Computed values

Crystal & Symmetry & System & measured & Method & Result \\
\hline
InGaSSe & - & sheet & - & PBE+SOC & calculated VBM–CBM gap 1.98 eV \\
cubic SrTiO3 & - & +0.75% (001) biaxial strain & unstrained SrTiO3 (Pm-3m): smallest direct gap 3.74 eV (photoelectrolysis quantum efficiency) & GW (G₀W₀@PBE) & calculated lowest direct bandgap 3.626 eV \\
W2S3Se & Cm & - & - & PBE+D3(BJ) & V/N 18.0 A^3/atom \\
ScZr3Al12 & P4mm, no. 99 & - & - & MACE-MPA-0 (machine-learned potential) & G_Hill 75.26 GPa; VRH Young's modulus 182.6 GPa; single-crystal elastic constant C11 189.9 GPa; single-crystal elastic constant C12 76.60 GPa; single-crystal elastic constant C13 58.72 GPa; single-crystal elastic constant C33 187.7 GPa \\
TaNbO5 & P21/m & +2.25% shear strain between [010] and [100] & - & PBEsol & hole effective mass (harmonic mean over directions) 2.292 m₀ \\
SrGa2Zn2 & Imm2 & - & - & PET-MAD-S 1.6 (machine-learned potential) & lowest zone-centre optic mode frequency (negative when imaginary) 63.24 1/cm \\
rock-salt NaBr & - & under 3 GPa & NaBr (cubic, Fm-3m) at ambient pressure: a = 5.977 Å, density 3.203 g/cm³ (298 K) & r2SCAN & unit cell dimension a 5.729 Å; mass per unit volume 3.635 g/cm³; average nearest-neighbor distance 2.864 Å; minimum first-shell distance around Na 2.864 Å; maximum first-shell Na–neighbour separation r_max 2.864 Å; ΔV/V -9.929 % \\
rock-salt AlAs & Fm-3m, no. 225 & - & AlAs (F-43m): volume 22.67 Å³/atom (diffraction) & MACE-MPA-0 (machine-learned potential) & V/N 18.4 A^3/atom \\
HfSi3O8 & P3 & at 1.5 GPa & - & r2SCAN & V/N 17.3 A^3/atom \\
Nb2Si3C5 & R3m & - & - & PBEsol & E_form 0.06 eV atom⁻¹ \\
ordered Ge0.25Si0.75O2 & Cmmm, no. 65 & +0.8% (001) biaxial strain & - & LDA & V/N 8.2 A^3/atom \\
PbZrO2Se & P4/mmm, no. 123 & under 5 GPa & - & PBEsol & V/N 17.8 A^3/atom \\
SrAl2ZrO6 & P4/mmm, no. 123 & - & - & PBE & mass per unit volume 5.304 g/cm³; average nearest-neighbor distance 1.997 Å; unit cell dimension a 3.716 Å; lattice parameter c 7.453 Å; average of the 12 shortest interatomic distances from the Sr site 2.746 Å \\
Hf5CN4 & I4/m, no. 87 & - & - & AM05 & electronic DOS g(E_F) 0.238 states/eV per atom \\
NbW2MoS8 & Imm2, no. 44 & -4.5% strain along the [001] axis, no transverse cell relaxation & - & PBE+D3(BJ) & strain energy E_s 28.18 meV per atom; uniaxial stress (+ tensile, − compressive) -11.76 GPa \\
NbCr2Si6 & C222 & -1% biaxial strain in the (001) plane & - & PBEsol & calculated VBM–CBM gap 0.00 eV \\